When La4SnPb3O4 (I4mm, #107) is calculated with PBEsol, the unit-cell edge length a is 5.794 angstrom, the unit-cell edge length c is 16.65 angstrom, the theoretical density is 8.081 g/cm3 and the mean nearest-neighbour distance is 2.632 angstrom. We ran r²SCAN+D3(BJ) on PtSeSO8 (Cm) and found that its unit-cell edge length a is 9.776 angstrom, its unit-cell edge length c is 4.653 angstrom, its theoretical density is 4.816 g/cm3, its mean nearest-neighbour distance is 1.607 angstrom, its conventional unit-cell parameter β is 101.0 ° and its minimum distance from O to its nearest neighbors is 1.417 angstrom. We ran HSE06 on Ba2CuNiO4 (C2/m) (-2% biaxial strain in the (001) plane) and found that its unit-cell edge length a is 8.986 angstrom, its cell length b is 5.713 angstrom, its unit-cell edge length c is 4.847 angstrom, its theoretical density is 6.151 g/cm3, its mean nearest-neighbour distance is 2.075 angstrom and its minimum distance from Cu to its nearest neighbors is 1.947 angstrom. We ran HSE06 on ThNF (R-3m, #166) ((0001) biaxial strain, ε = +1.5%) and found that its unit-cell edge length a is 4.057 angstrom, its unit-cell edge length c is 20.05 angstrom, its theoretical density is 9.241 g/cm3, its mean nearest-neighbour distance is 2.422 angstrom, its minimum distance from F to its nearest neighbors is 2.620 angstrom and its largest F–ligand distance in the first coordination shell is 2.918 angstrom. When unstrained ThNF (R-3m) is measured, a = 4.009, c = 20.239 Å.